[DFT (PBE)] rutile titania(101) surface (space group P4_2/mnm, No. 136), film 5.0 angstroms in thickness: ionization energy = 6.96 eV; vs expt.: TiO2 (P42/mnm): ionisation energy = 7.67 eV (single crystal, (110) face, UPS work function plus XPS valence-band edge)
[SCAN] hcp cadmium metal (space group P6_3/mmc, No. 194): computed band gap = 0.00 eV; vs expt.: band gap = 0 eV (a metal, no gap)
[DFT-LDA] AlGaIn3N8ScY2 (space group Cm, No. 8) (remark: doubtful): hole mass (harmonic mean over directions) = 0.571 m_e
[DFT (PBE)] HfO2 (space group Pca21), (100) surface, 7.8 Å film (remark: doubtful: it includes the strain energy of another functional's geometry): surface energy = 1.27 J/m²
[r2SCAN meta-GGA] AlAs3Sr3 (space group Cmce, No. 64), Hg dopant on an Al site (HgAl), 1/4 substitution: lattice constant a = 19.42 Å, lattice constant b = 6.583 Å, lattice constant c = 12.82 Å, mean distance from the doped site to its 4 nearest neighbours = 2.698 Å, change in volume per atom = 1.402 %
[HSE06 hybrid DFT] CaC2 (space group I4/mmm), (001) surface, 12.7 Å film: computed smallest direct gap = 3.061 eV
[DFT (PBEsol)] YInSc3AlN6 (space group Cm): formation energy = -1.47 eV per atom
[r²SCAN+rVV10] Mo4S3Te5 (space group Pm, No. 6), two-dimensional (2D) nanosheet, 1 layer thick (remark: doubtful): work function = 5.10 eV
[r2SCAN meta-GGA] rutile SnO2 (space group P42/mnm), neutral Sn vacancy, 24-atom cell: net spin moment of the cell = 4 μB, largest spin moment on one atom = 0.574 μB
[DFT (PBEsol)] hcp elemental silver(0001) surface, film 12.0 angstroms in thickness: density of states within about 0.2 eV of the Fermi level = 0.298 states/eV per atom
[DFT (PBE)] delta′-NbN (space group P63/mmc), (11-20) surface, 7.5 Å film: surface energy = 2.54 J/m²
[HSE06@PBE] In4SSe3 (space group Cm, No. 8), two-dimensional (2D) nanosheet, 1 layer thick (remark: doubtful): ionization energy = 6.51 eV